Compound  Space group  System  observed  Method  Formation energy from the elements [eV per atom]
MoCu₃O₆  No. 14  -  -  DFT (r2SCAN)  -1.26
Ni₃Fe₃Sb₄  No. 123  -  -  r²SCAN+rVV10  0.13
FeMn₂WZr₂  No. 63  -  -  DFT (r2SCAN)  -0.08
Ni4Al2O7  P-3m1  -  -  r²SCAN+U+rVV10  -1.97
MnGeBO₅  No. 2  -  -  r²SCAN+U  -2.11
Ca3IrO5  Pmma  -  -  DFT (r2SCAN)  -2.46
V₂Te₃  No. 12  -  -  r²SCAN+rVV10  -0.56
AlMgPO  No. 3  -  -  r²SCAN+rVV10  -1.80
ZrY₂GeSe₆  No. 166  -  -  r²SCAN+rVV10  -1.51
AgCs₃O  No. 221  -  -  DFT (r2SCAN)  -0.60
Hf₂MnCaSe₆  No. 10  -  -  DFT (r2SCAN)  -1.53
WAlAuO₆  No. 11  no spin  -  DFT (r2SCAN)  -1.91
BiAl2O5  Pnma  -  -  r²SCAN+rVV10  -2.48
Al₃NTe₃  No. 83  -  -  r²SCAN+rVV10  -0.69
Sc5C2  P-3m1  no spin  -  DFT (r2SCAN)  -0.49
Hg₃CaAs₆O₁₈Br₂  No. 1  -  -  r²SCAN+rVV10  -1.36
In₂BaO₄  No. 227  -  -  DFT (r2SCAN)  -2.11
Fe2MoO6  Cmc21  -  -  r²SCAN+U  -1.69
Mo₉Ge  No. 12  -  -  DFT (r2SCAN)  -0.01
MoV₂S₆  No. 194  -  -  r²SCAN+rVV10  -1.03
BiSc3Te6  Fdd2  -  -  r²SCAN+rVV10  -1.12
B2 nickel monoaluminide  -  -  formation enthalpy -133 kJ/mol (give or take 0.018, at room temperature, by solution calorimetry)  DFT (r2SCAN)  -0.68
Li₃O₂  No. 194  -  -  DFT (r2SCAN)  -1.60
Ga₂Mo₄Ti  No. 166  -  -  DFT (r2SCAN)  0.05
VAl₂Cd₄Li₅S₁₂  No. 3  -  -  DFT (r2SCAN)  -1.15
Pt2MnAl  I4/mmm  -  -  DFT (r2SCAN)  -0.91
Bi4As2S3  P4/mmm  -  -  r²SCAN+rVV10  0.06
Rh₂Si₃S₃  No. 148  -  -  DFT (r2SCAN)  -0.72
zinc monoxide  No. 217  -  ZnO (P63mc): formation enthalpy -348 kJ/mol (298 K)  DFT (r2SCAN)  -1.48
Mn2CoIrSi2  Pmn21  -  -  DFT (r2SCAN)  -0.57
Sb₄Te₃  No. 166  -  -  r²SCAN+rVV10  -0.09
AuHgTe₂  No. 166  -  -  DFT (r2SCAN)  -0.04